When O9 Pb2 Sr1 Zr3 (Amm2) is calculated with MACE-MPA-0 (machine-learned potential) (remark: without LO-TO splitting), the ω_max(Γ) is 757 1/cm.
We ran DFT-PBE on Ca2 O6 Ti1 Zr1 (Amm2) (with the lattice vectors of Pb2ZrTiO6) (remark: without LO-TO splitting) and found that its ω_max(Γ) is 790 1/cm.
We ran DFT-PBEsol on Pt1 Y2 Zn1 (P4/mmm) (+0.5% (001) biaxial strain) (remark: without LO-TO splitting) and found that its ω_max(Γ) is 189 1/cm.
When zinc blende SiGe (F-43m) (+1.6% (110) biaxial strain) is calculated with GFN1-xTB (tight binding) (remark: without LO-TO splitting), the ω_max(Γ) is 325 1/cm. Experiment gives Si0.5Ge0.5 (diamond-type random alloy, Fd-3m) a highest zone-centre phonon of 490 cm⁻¹ (film, 300 K, Raman scattering).
We ran DFT-PBEsol on Al1 N2 Sc1 (R3m) (-0.75% (10-10) biaxial strain) (remark: without LO-TO splitting) and found that its ω_max(Γ) is 695 1/cm.
When Cd1 Pt1 Si1 (F-43m) is calculated with DFT-PBEsol (remark: without LO-TO splitting), the ω_max(Γ) is 191 1/cm.
When Cr5 Ni4 Pt1 (P4/mmm) is calculated with SevenNet-0 (machine-learned potential) (remark: without LO-TO splitting), the ω_max(Γ) is 325 1/cm.
When Al1 As3 Ga2 (P3m1) (+1.5% (0001) biaxial strain) is calculated with GFN1-xTB (tight binding) (remark: without LO-TO splitting), the ω_max(Γ) is 323 1/cm.
When Al1 Ru2 Ta1 (P4/mmm) is calculated with DFT-r2SCAN (remark: without LO-TO splitting), the ω_max(Γ) is 369 1/cm.
When Ge4 W1 Zr1 (P2) is calculated with PET-MAD-S 1.6 (machine-learned potential) (remark: without LO-TO splitting), the ω_max(Γ) is 262 1/cm.
We ran PET-OMat-S (machine-learned potential) on Co3 Pt1 Si8 (C2/m) (remark: without LO-TO splitting) and found that its ω_max(Γ) is 389 1/cm.
We ran DFT-r2SCAN on LiCrRu2 (Fm-3m) (remark: without LO-TO splitting) and found that its ω_max(Γ) is 517 1/cm.
When Hf1 Ni1 O3 (R-3) is calculated with DFT-PBE (remark: without LO-TO splitting), the ω_max(Γ) is 636 1/cm.
We ran PBE+D3 on cubic CsPbF3 (Pm-3m) (-0.75% (001) biaxial strain) (remark: doubtful; without LO-TO splitting) and found that its ω_max(Γ) is 197 1/cm.
When cubic CsO4Cl (F-43m) is calculated with RPBE (remark: without LO-TO splitting), the ω_max(Γ) is 1025 1/cm.
When Bi2 Pd1 (I4/mmm) (-2.4% (001) biaxial strain) is calculated with DFT (LDA) (remark: without LO-TO splitting), the ω_max(Γ) is 119 1/cm.